zinc-blende HgSe (F-43m)
functional: r²SCAN+rVV10
elastic constant C33: 61.8 GPa
elastic constant C44: 19.9 GPa
elastic constant C66: 19.9 GPa
measured: C44 = 22 GPa (at 300 K, by pulse-echo sound-velocity measurements)

beta-silver iodide
functional: AM05
elastic constant C33: 44.8 GPa
elastic constant C44: 6.2 GPa
elastic constant C66: 7.0 GPa
measured: C33 = 35.4 GPa (wurtzite, 298 K), C44 = 3.73 GPa (295 K), C66 = 3.99 GPa (wurtzite, 298 K)

Ca(OH)2 (P-3m1)
functional: r²SCANh
elastic constant C33: 43.5 GPa
elastic constant C44: 12.3 GPa
elastic constant C66: 37.5 GPa
measured: C33 = 32.6 GPa (portlandite), C44 = 11.4 GPa (single crystal, Brillouin scattering), C66 = 36.3 GPa (single crystal, Brillouin scattering)

akimotoite (magnesium metasilicate) (#148)
functional: rVV10
elastic constant C33: 338 GPa
elastic constant C44: 92.7 GPa
elastic constant C66: 138 GPa
measured: C33 = 382 GPa (ilmenite, single crystal), C44 = 106 GPa (ilmenite structure, 298 K), C66 = 152 GPa (ilmenite, single crystal)